First-principles data

According to DFT-PBEsol, BaF₁₀Ga₂Sr in No. 44 has an average volume per atom of 15.9 Å³/atom.
At the rigid-ion Morse (force field) level, lithium niobate-type magnesium titanate ((0001) biaxial strain, ε = +2%) shows an average volume per atom of 10.6 Å³/atom. In experiments on unstrained MgTiO3 (R-3), the volume is 10.25 Å³/atom (diffraction).
According to DFT-PBEsol, AgI₄Mn in No. 5 (remark: not the ground state) has an average volume per atom of 35.4 Å³/atom.
According to DFT-PBEsol, CdO₅RhSr₂ in No. 71 has an average volume per atom of 14.0 Å³/atom.
At the hybrid DFT (HSE06) level, PtRh₆ in No. 12 (+1.6% uniaxial strain parallel to [010]) shows an average volume per atom of 13.8 Å³/atom.
According to MACE-MPA-0 (machine-learned potential), B20 cobalt monosilicide in No. 198 (+2% uniaxial strain parallel to [111]) has an average volume per atom of 10.8 Å³/atom.
According to SevenNet-l3i5 (machine-learned potential), Pd₂Si₂U in No. 139 has an average volume per atom of 17.1 Å³/atom. As measured, it has a volume of 17.67 Å³/atom (diffraction).
At the DFT-PBEsol level, Co₄Pd₃ in No. 12 (without spin polarization) shows an average volume per atom of 12.0 Å³/atom.
At the DFT-PBEsol level, AsInS₃Se in No. 1 shows an average volume per atom of 25.8 Å³/atom.
At the DFT-PBEsol level, HgMgSTe₃Zn₂ in No. 6 shows an average volume per atom of 28.4 Å³/atom.
According to rev-vdW-DF2, CdN₂Si in No. 187 has an average volume per atom of 14.8 Å³/atom.
At the DFT (r2SCAN) level, As₃Cd₂RbZn₂ in No. 115 (remark: doubtful) shows an average volume per atom of 25.1 Å³/atom.